r2SCAN-L gives Cd3Al3SbAs2Se3 [Cm] a hole mass (harmonic mean over directions) of 0.241 m_e and an energy of mixing from CdAlAsSe and CdAlSbSe in the R3m structure of -0.229 meV/atom.

HSE06 predicts that Ba2PbV6O18 [C222] has a calculated band gap of 4.48 eV.

AM05 gives CaZrPt2 [P4/mmm] a volume of 19.9 Å³/atom.

AM05 gives Zr2PdCu [P4/mmm] a density of states within about 0.2 eV of the Fermi level of 1.071 states/eV per atom and a mean Fermi velocity of 3.404 10⁵ m/s.

PBEsol gives CuSn4 [Ccce] a volume of 23.3 Å³/atom.

r²SCAN gives potassium sulphide [Fm-3m] a volume of 33.9 Å³/atom. Experimentally, it has a volume of 33.65 Å³/atom (diffraction).

PET-OMat-S (machine-learned potential) predicts that K3In2Br5 [I4/mmm] (sheared by +3.38% between the [110] and [001] axes) has an energy relative to the unstrained cell of 0.592 meV/atom and a shear stress of 0.151 GPa.

r²SCAN gives GeSi5C2 [Amm2] (cell parameters taken from SnSi5C2) (remark: without LO-TO splitting) a highest zone-center phonon frequency of 734 cm-1.

PBEsol gives CuPt-ordered InAlP2 (P = 1.5 GPa) (remark: without LO-TO splitting) a highest zone-center phonon frequency of 428 cm-1.

PET-OMat-S (machine-learned potential) predicts that MgHgZn2Te4 [Cm] has a volume of 32.5 Å³/atom.

optB88-vdW predicts that CsLaTl2I6 [R3] (cell parameters taken from RbLaTl2I6) has a calculated smallest direct gap of 2.735 eV.

r²SCAN gives TaNbAg3 [Cmcm] (remark: doubtful) a density of states within about 0.2 eV of the Fermi level of 0.804 states/eV per atom.

PBEsol gives Ba2PdAuP2 [P-6m2] (P = 6 GPa) a lowest optical phonon at the zone centre (negative if imaginary) of 72.67 cm⁻¹.

r²SCAN gives Mg3HgO4 [P3m1] (remark: doubtful) a hole mass (harmonic mean over directions) of 1.072 m_e.

r²SCAN gives NbAu2 [I4/mmm] a density of states within about 0.2 eV of the Fermi level of 0.640 states/eV per atom, a mean Fermi velocity of 3.876 10⁵ m/s, a Drude plasma energy (mean over directions) of 4.058 eV, a Drude plasma energy (in the basal plane) of 4.078 eV, a Drude plasma energy (along c) of 4.016 eV and a resistivity times mean free path, ρλ (mean over directions) of 13.22 10⁻¹⁶ Ω m².

PBEsol predicts that LaAgMgAl4 [P4/mmm] (remark: without LO-TO splitting) has a highest zone-center phonon frequency of 293 cm-1.